formula  space group  case  expt.  method  theoretical energy band gap [eV]
CdPb2As2  R-3m, no. 166  -  -  HSE06 hybrid DFT  0.0
PtPd3  Cmmm, no. 65  -  -  optPBE-vdW  0.0
TaWB  Cmcm, no. 63  -  -  HSE06 hybrid DFT  0.0
InGaZnO4  R3m  -  InGaZnO4 (R-3m): band gap 3.27 eV (powder, optical gap)  LAK  2.0
PdNiO2  R-3m, no. 166  -0.5% biaxial strain in the (0001) plane  -  r2SCAN meta-GGA  0.0
SnGe5  P3m1  at 6 GPa  -  DFT-LDA  0.0
Cs2KRbAu4Se4  Imm2, no. 44  +1% uniaxial strain along [100]  -  HISS  2.9
Ta4W2Mo3  P-3m1, no. 164  -  -  DFT-LDA  0.0
Ti3Se5Te  P3m1  -  -  HSE06+D3(BJ)  0.0
thortveitite-type lutetium disilicate  -  -1.5% biaxial strain in the (100) plane  unstrained Lu2Si2O7 (C2/m): optical gap 7.15 eV (10 K, exciton peak in synchrotron VUV luminescence excitation)  DD-RSH-CAM+SOC  8.6
Ag2ZnSiTe4  I-4, no. 82  -  -  HSE06 hybrid DFT  1.6
CoCu2In  P4/mmm, no. 123  on the lattice of PdCu2In  -  HSEsol  0.0